Computed values

[r2SCAN+rVV10] SnPt2Se6 (C2/m), sheet, 1 layer: CBM depth below vacuum = 4.53 eV
[optB86b-vdW] cotunnite (PbCl2), (100) surface plane, 15.1 Å slab: E_vac − E_VBM = 5.84 eV
[r²SCAN] Al4Ag3 (I4/mmm, #139), Au_Ag (next to 12 Ag), 16.7% Au doping (remark: doubtful): DOS within ~0.4 eV of EF = 0.285 states/eV per atom
[PW91] ordered Mg0.5Zn0.5O (P3m1, #156): calculated widest DOS gap near the Fermi level EF = 1.518 eV, calculated gap between the highest occupied and lowest unoccupied levels = 1.518 eV; vs lab value: Mg0.5Zn0.5O (alloy, P63mc): band gap = 4.5 eV (film)
[r2SCAN+rVV10] MoNbZr2N4 (Pmm2, #25), Ta_Nb, 1 in every 4 substituted: energy of substitution = 0.22 eV
[PBE+D3(BJ)] Bi2ScSbTe6 (Cm, #8): ΔEf = -0.44 eV atom⁻¹
[PBEsol] GeTe (Pnma, #62), (001) surface plane, 8.5 Å slab: CBM depth below vacuum = 4.10 eV; vs lab value: GeTe (R3m): electron affinity = 4.2 eV (2e+20 carriers per cm³, from Al-Al2O3-GeTe junction, tunnelling)
[PBE] GaInSc2O6 (Cm, #8): lattice parameter a = 11.46 angstrom, b = 3.217 angstrom, c-axis lattice parameter = 7.083 angstrom